{"compound": "tetragonal Cs2MgGeS4", "space_group": "#121", "method": "TASK", "conduction-band effective mass [mₑ]": 1.65}
{"compound": "tetragonal RuFeCoGa", "space_group": "#131", "method": "v2-sregTM", "magnetization M [μB per atom]": 1.07}
{"compound": "Ga5As2Sb3", "space_group": "I-4m2", "system": "+0.8% uniaxial strain along [110]", "method": "GAM", "volume per atom [Å^3/atom]": 28.9}
{"compound": "monoclinic ordered HgS0.6Se0.4", "space_group": "#8", "system": "+0.8% strain applied along the [010] axis", "method": "DFT-PBEsol", "volume per atom [Å^3/atom]": 26.8}
{"compound": "tetragonal Gd2Zn2In", "space_group": "#127", "method": "hybrid DFT (HSE06)", "E_f [eV/atom]": -0.44}
{"compound": "tetragonal NbNi6Si", "space_group": "#123", "method": "DFT (r2SCAN)", "DOS within ~0.2 eV of EF [states/eV per atom]": 0.561}
{"compound": "monoclinic Au7Ni3", "space_group": "#12", "method": "DFT-PBEsol", "calculated E_gap [eV]": 0.00}
{"compound": "tetragonal TiTaNiCu2", "space_group": "#129", "system": "(110) in-plane biaxial strain of -3.6%, no out-of-plane cell relaxation", "method": "DFT (LDA)", "calculated E_gap [eV]": 0.00}
{"compound": "rhombohedral Cu2RhBr6", "space_group": "#148", "method": "rVV10", "frequency of the lowest Γ-point optical mode (negative values denote imaginary frequencies) [cm-1]": 40.24}
{"compound": "rhombohedral Bi2SSe2", "space_group": "#160", "method": "HSE06+D3(BJ)", "E_f [eV/atom]": -0.43}
{"compound": "C12H8N2O4", "space_group": "P-1", "system": "at 2 GPa", "method": "rVV10", "volume per atom [Å^3/atom]": 8.5, "expt.": "C12H8N2O4 (P-1) at ambient pressure: volume 9.78 Å³/atom (298 K, diffraction)"}
{"compound": "rhombohedral LaY3Hf4O14", "space_group": "#166", "system": "-1% (0001) biaxial strain", "method": "hybrid DFT (HSE06)", "unit-cell parameter a [Å]": 7.351, "cell length c [Å]": 18.32, "ρ [g/cm^3]": 7.809, "avg. NN distance rNN [Å]": 2.105, "min. Y–1NN distance [Å]": 2.225, "longest Y bond length in the first coordination shell [Å]": 2.525}